Calculated properties

Compound; Symmetry; Functional; Remark; Result; measured
TlYI₄; P1̄; r²SCAN; -; volume 46.5 Å³ per atom; -
CsLuCuSe₃; Cmcm; r²SCAN+rVV10; the magnetic order is undecided; "largest atomic moment 0.10 μB; magnetisation 0.02 T; size of the spin polarisation at Fermi level 22 %; lead of parallel spins over the best other order 3 meV per magnetic atom"; -
NaZnF3; Pm-3m; GGA-PBE; -; formation energy -2.42 eV per atom; NaZnF3 (Pnma): formation enthalpy -1341 kJ/mol (powder, 298 K, quantitative DTA of the reaction NaF + ZnF2)
HoNiGe₃; Cmmm; r²SCAN; -; volume 17.6 Å³ per atom; -
BaCuCrTe₃; Cmcm; r²SCAN; the magnetic order is undecided; magnetic moment 0.51 μB per atom; -
BaZnGe₂Se₆; P1; HSE06; -; theoretical band gap 2.56 eV; -
GdPt₃; Pm3̄m; r²SCAN; -; bulk modulus 182 GPa; -
MgZrF₆; R3̄; r²SCAN; -; magnetic moment 0.00 μB per atom; -